First-principles data

We ran r2SCAN meta-GGA on LiHf2N3 [P-3m1] and found that its CBM effective mass is 0.64 m0. When vanadium carbide [Cmcm, #63] (fixed VB cell) is calculated with MGGAC, the electronic density of states near the Fermi level (within about 0.2 eV) is 0.733 states/eV per atom and the ⟨vF⟩ is 3.945 10⁵ m/s. We ran DFT (PBEsol) on MgZn2S2Se [I-4m2, #119] and found that its hole effective mass mh* harmonically averaged over directions is 0.408 m0, its G_VRH is 25.75 GPa, its Hill Young's modulus EH is 68.43 GPa, its elastic tensor component C11 is 110.6 GPa and its elastic tensor component C12 is 33.60 GPa. We ran r2SCAN meta-GGA on MoNi2Cu [P4/mmm, #123] and found that its mean atomic volume is 11.9 A^3/atom. We ran HSE06 hybrid DFT on TiIrCdAl [F-43m, #216] and found that its calculated band gap Eg is 0.66 eV. When zinc telluride [P6_422, #181] ([1-100] axis strained uniaxially by -0.8%) is calculated with bond-order (force field) (remark: doubtful: it relaxed to a cell whose proportions differ from the given one's by over 8%), the mean atomic volume is 24.6 A^3/atom. Experiment gives unstrained ZnTe (F-43m) a volume of 28.08 Å³/atom (diffraction). We ran DFT (PBEsol) on MgAl2SeSTe2 [P1] and found that its G_VRH is 17.38 GPa, its Hill Young's modulus EH is 44.47 GPa, its Poisson's ratio (Voigt–Reuss–Hill average) is 0.279, its longitudinal sound velocity vl (polycrystalline) is 3.846 km s⁻¹ and its transverse acoustic velocity vT in polycrystalline form is 2.129 km s⁻¹. When C6H4ClNO2 [P1, #1] (at 4 GPa) is calculated with HSE06+D3(BJ), the mean atomic volume is 9.3 A^3/atom. When C6H4ClNO2 (P1) at ambient pressure is measured, the volume is 11.08 Å³/atom (90 K, diffraction). When aluminum monoxycarbide [I-42d, #122] ([100] axis strained uniaxially by -2%) is calculated with HSE06 hybrid DFT, the calculated band gap Eg is 2.83 eV. We ran DFT (PBEsol) on Ti2Rh2Co3Ni [Fmmm, #69] ([001] axis strained uniaxially by +2.4%) and found that its mean atomic volume is 12.1 A^3/atom. When half-Heusler NbIrGe is calculated with r2SCAN+SOC, the mean atomic volume is 18.0 A^3/atom. When NbIrGe (Pnma) is measured, the volume is 15.52 Å³/atom (diffraction). When YWN3 [Pm, #6] ((001) in-plane biaxial strain of +2.4%) is calculated with DFT (PBEsol), the E(ε) − E(0) is 12.50 meV atom⁻¹ and the mean biaxial stress (tension positive) is 5.442 GPa.